Simulation summary

| Compound | Symmetry | System | Method | Volume [Å³ per atom] | experiment |
|---|---|---|---|---|---|
| hcp Ir | P63/mmc | - | DFT (PBE) | 14.6 | Ir (Fm-3m): volume = 14.15 Å³/atom (diffraction) |
| Al3B3N5Sb | Cm | - | DFT (PBEsol) | 11.1 | - |
| WP | P-6m2 | at 2.5 GPa | DFT (PBEsol) | 14.2 | WP (Pnma) at ambient pressure: volume = 14.39 Å³/atom (diffraction) |
| Cd3Hg2Te5 | R3m | - | r2SCAN meta-GGA | 35.4 | - |